Computed values

Formula & Space group & measured & Functional & Result \\
\hline
B2 CoHf & - & - & r²SCAN & largest atomic moment 1.44 μB; magnetisation 0.35 T; size of the spin polarisation at Fermi level 63 %; lead of parallel spins over the best other order 34.1 meV per magnetic atom \\
GdHfLiO₄ & P2/c & - & r²SCAN & largest atomic moment 6.84 μB; magnetisation 0.00 T; lead of parallel spins over the best other order -2 meV per magnetic atom \\
MnCuSb & F-43m & ordered moment = 3.4 μB (for Mn, 10 K, time-of-flight neutron powder diffraction refinement) & r²SCAN & largest atomic moment 4.20 μB; magnetisation 0.00 T; size of the spin polarisation at Fermi level 0.00 %; lead of parallel spins over the best other order -47 meV per magnetic atom \\
BiFe₂LaO₆ & R3 & - & HSE06 & largest atomic moment 3.98 μB; magnetisation 0.00 T; lead of parallel spins over the best other order -211 meV per magnetic atom \\